Simulation summary

compound; space group; expt.; functional; remark; result
SnRbCsCl6; F-43m, no. 216; -; DFT-PBEsol; -; "average high-frequency dielectric constant 2.968; long-wavelength index of refraction (isotropic average) 1.723; refractive index difference n_e − n_o 0.000"
AgCl; F-43m; "AgCl (Fm-3m): electronic permittivity = 4 (table mostly at 300 K); AgCl (face centered cubic, Fm-3m): refractive index = 2.07 (at 600 nm)"; r2SCAN+D3(BJ); -; "average high-frequency dielectric constant 3.565; long-wavelength index of refraction (isotropic average) 1.888; refractive index difference n_e − n_o 0.000"
BiY3O4Se2; Amm2, no. 38; -; DFT-PBEsol; -; "average high-frequency dielectric constant 7.424; long-wavelength index of refraction (isotropic average) 2.725"
Al3Ga2InP6; Cm, no. 8; -; DFT-PBE; -; "average high-frequency dielectric constant 9.383; long-wavelength index of refraction (isotropic average) 3.063"
Pt2Ti2SiGe; P-4m2, no. 115; -; DFT-r2SCAN; doubtful; "average high-frequency dielectric constant 16.86; long-wavelength index of refraction (isotropic average) 4.106"
SiCO4; C222_1, no. 20; -; PBE+D3; -; "average high-frequency dielectric constant 2.727; long-wavelength index of refraction (isotropic average) 1.651"
TiZrHfSiO8; I-4m2, no. 119; -; DFT-PBE; -; "average high-frequency dielectric constant 4.566; long-wavelength index of refraction (isotropic average) 2.137; refractive index difference n_e − n_o 0.149"
Al6GaScN8; F-43m, no. 216; -; DFT-PBEsol; -; average high-frequency dielectric constant 5.192
GaAlLu2O6; R3, no. 146; -; DFT-PBE; -; "average high-frequency dielectric constant 4.231; long-wavelength index of refraction (isotropic average) 2.057; refractive index difference n_e − n_o -0.042"
brizziite (sodium antimonate); -; refractive index = 1.75 (powder, commercial grade, about 95% pure), size of the birefringence = 0.21 (at 589 nm, optically negative, rotary compensator); DFT-PBEsol; -; "average high-frequency dielectric constant 3.307; long-wavelength index of refraction (isotropic average) 1.819; refractive index difference n_e − n_o -0.226"
Y2CaTe2Se2; P2/m, no. 10; -; DFT-PBEsol; doubtful; "average high-frequency dielectric constant 8.038; long-wavelength index of refraction (isotropic average) 2.835"
Cu4OSe; P-43m; -; DFT-PBEsol; doubtful; "average high-frequency dielectric constant 8.859; long-wavelength index of refraction (isotropic average) 2.976"
Ti2SnO6; C222; -; DFT-PBEsol; -; average high-frequency dielectric constant 3.177
Hf2LaKO6; Fm-3m, no. 225; -; DFT-PBE; -; "average high-frequency dielectric constant 4.868; long-wavelength index of refraction (isotropic average) 2.206; refractive index difference n_e − n_o 0.000"
corundum-type indium(III) oxide; -; In2O3 (Ia-3): electronic permittivity = 3.95, refractive index = 2.043 (single crystal, at 800 nm); DFT (LDA); -; "average high-frequency dielectric constant 4.911; long-wavelength index of refraction (isotropic average) 2.216"
A-type Y2O3; P-3m1; Y2O3 (Ia-3): electronic permittivity = 3.7 (square of refractive index), refractive index = 1.914 (ceramic, at 587.6 nm); DFT-r2SCAN; -; "average high-frequency dielectric constant 4.112; long-wavelength index of refraction (isotropic average) 2.028; refractive index difference n_e − n_o -0.050"